Calculated properties

At the DFT (LDA) level, trigonal Hg8Se3STe4 (P3m1, No. 156) shows a heat of formation of -0.1 eV/atom. At the PBE+D3(BJ) level, triclinic SbI3Cl7F (P1, No. 1) shows a m_e* of 2.00 m_e. At the DFT (r2SCAN) level, the (001) orthorhombic LiCu2F5 surface (Cmcm, No. 63) (thickness t = 9.7 Å) shows a magnetic moment of 0.2 μB/atom. According to DFT-PBEsol, the (010) surface of Ag2Se (Cmcm) (11.6 Å film) has a computed lowest direct bandgap of 0.743 eV. Experiment gives bulk Ag2Se (P212121) a band gap of 0.2 eV (polycrystal). According to HSEsol, the (100) orthorhombic GeSi5 surface (Imm2, No. 44) (3.9-Å-thick slab passivated with hydrogen) has a computed bandgap energy of 2.8 eV. At the PET-OMat-S (machine-learned potential) level, neutral As on the Al site in cubic ordered Al0.25Ga0.75As (Pm-3m, No. 221) (32-atom cell, μ_i = μ_i(pure element)) shows a formation energy of 0.7 eV. At the r2SCAN+D3(BJ)-ATM level, tetragonal SrZrO3 shows a static dielectric constant κ of 42. In experiments on SrZrO3 (Pnma), the static permittivity is 30 (ceramic, at 7 GHz). According to DFT-PBE, trigonal TiTaNbC3 (P3m1, No. 156) (remark: doubtful: it includes the strain energy of another functional's geometry) has a heat of formation of -0.8 eV/atom.